First-principles data

Task: estimate the r2SCAN meta-GGA result for Sc2Ti2Ni7Pd5 (space group I-42m, tetragonal) (ε_biax = -1.5% in the (001) plane).
Answer: calculated bandgap energy 0.00 eV

Q: What does MGGAC give for Ca2HgO2I2 (space group C2/m, monoclinic) (at the lattice parameters of Ca2HgO2Br2)?
A: The calculated bandgap energy is 3.43 eV.

Task: estimate the HSE06 hybrid DFT result for BaCaSnBiO6 (space group F-43m, cubic) (at 12 GPa).
Answer: calculated bandgap energy 0.00 eV

Q: What does HSE12s give for MnV2S2Se2 (space group C2/m, monoclinic) (magnetic ordering: UUD)?
A: The calculated bandgap energy is 0.00 eV.

Q: What does vdW-DF3-opt1 give for CdHg4Se3STe (space group C222_1, orthorhombic) (ε_biax = -1% in the (010) plane)?
A: The calculated bandgap energy is 0.00 eV.

Task: estimate the r2SCAN meta-GGA result for RbAuCl4 (space group P2_1/c, monoclinic).
Answer: calculated bandgap energy 1.67 eV
As measured, RbAuCl4 (layered ABX4 type, monoclinic, C2/c) has an optical gap of 2.37 eV (powder absorption spectroscopy).

Task: estimate the evGW0@PBEsol result for Na2SnBrI3 (space group I4mm, tetragonal) (at 3 GPa).
Answer: calculated bandgap energy 1.07 eV

Q: What does DD-r²SCANH give for C14H4S12 (space group P-1, triclinic) (at 2 GPa)?
A: The calculated bandgap energy is 2.33 eV.

Task: estimate the HSE06 hybrid DFT result for Nb3B4 (space group Immm) (-1% biaxial strain in the (100) plane).
Answer: calculated bandgap energy 0.00 eV
As measured, unstrained Nb3B4 (Immm) has a band gap of 0 eV (metallic, no gap).

Task: estimate the HSE06 hybrid DFT result for Al4SiS4 (space group Cc, monoclinic).
Answer: calculated bandgap energy 0.00 eV

Q: What does DFT (PBEsol) give for Sr2CuWO6 (space group C2/m, monoclinic)?
A: The calculated bandgap energy is 0.00 eV.

Task: estimate the HSEsol result for Ag2LiSbSe4 (space group I-42m, tetragonal).
Answer: calculated bandgap energy 1.03 eV

Q: What does WC give for TaRu (space group P4/mmm) (+1.5% uniaxial strain along [001])?
A: The calculated bandgap energy is 0.00 eV.

Q: What does r2SCAN meta-GGA give for Mg5HgSTe5 (space group Pmm2, orthorhombic) (at the lattice parameters of Cd5HgSTe5)?
A: The calculated bandgap energy is 1.62 eV.

Task: estimate the HSE06 hybrid DFT result for BiMoN3 (space group Ama2, orthorhombic) (uniaxial ε_[100] = +2%, ε⊥ = 0).
Answer: calculated bandgap energy 1.44 eV

Q: What does HSE06 hybrid DFT give for Gd3HfO (space group P-4m2, tetragonal)?
A: The calculated bandgap energy is 0.00 eV.

Task: estimate the HSE06 hybrid DFT result for LiNaPb2Cl6 (space group R3, rhombohedral) (R3-type order, 25% pairs of dissimilar atoms).
Answer: calculated bandgap energy 4.62 eV

Q: What does r2SCAN meta-GGA give for Sr2Bi2S7 (space group Imma, orthorhombic) (at 4 GPa)?
A: The calculated bandgap energy is 0.00 eV.

Task: estimate the DFT (PBEsol) result for Ti2CuAl2 (space group I4mm, tetragonal) (ε_biax = +1% in the (001) plane).
Answer: calculated bandgap energy 0.00 eV

Task: estimate the GW (G₀W₀@LDA) result for SnBr2 (space group Pnma, orthorhombic).
Answer: calculated bandgap energy 3.44 eV
Experimentally, it has a band gap of 3.4 eV.

Q: What does HSE06 hybrid DFT give for MgHgSe2 (space group R3m, rhombohedral)?
A: The calculated bandgap energy is 1.11 eV.

Q: What does DFT (PBEsol) give for SnGeO4 (space group Cmmm, orthorhombic)?
A: The calculated bandgap energy is 0.93 eV.

Q: What does PBEsol+SOC give for CrAl (space group Pm-3m) (remark: not the ground state)?
A: The calculated bandgap energy is 0.00 eV.

Task: estimate the HSEsol result for Ba2TiOS3 (space group Immm, orthorhombic).
Answer: calculated bandgap energy 1.68 eV

Task: estimate the HISS result for Mn2SnGe (space group I4mm, tetragonal) (ε_biax = +3% in the (001) plane).
Answer: calculated bandgap energy 0.00 eV

Task: estimate the HSE06 hybrid DFT result for Sr3MoO6 (space group P2_1/c, monoclinic).
Answer: calculated bandgap energy 3.69 eV

Q: What does rev-vdW-DF2 give for LuPd3 (space group Pm-3m)?
A: The calculated bandgap energy is 0.00 eV.
When it is measured, the band gap is 0 eV (a metal, no gap).

Q: What does HSE06 hybrid DFT give for K2TlPO4 (space group Imm2, orthorhombic) (ε_biax = +0.75% in the (001) plane)?
A: The calculated bandgap energy is 5.07 eV.

Q: What does OFR2 give for ZrNbGe2 (space group P-6m2) (at 5 GPa)?
A: The calculated bandgap energy is 0.00 eV.

Q: What does HSE06 hybrid DFT give for Ta2Mn3Al (space group P4/mmm, tetragonal)?
A: The calculated bandgap energy is 0.00 eV.

Q: What does HSE06 hybrid DFT give for SnSe (space group I4/m, tetragonal)?
A: The calculated bandgap energy is 1.68 eV.
When SnSe (α, Pnma) is measured, the band gap is 0.86 eV.

Q: What does HSE06 hybrid DFT give for Hg2CdSn2S5 (space group R3m) (on the lattice of Pb2CdSn2S5) (remark: doubtful: the cells may differ in a second way, such as a distortion that only some of them made, so their differences needn't come from the stated change)?
A: The calculated bandgap energy is 0.42 eV.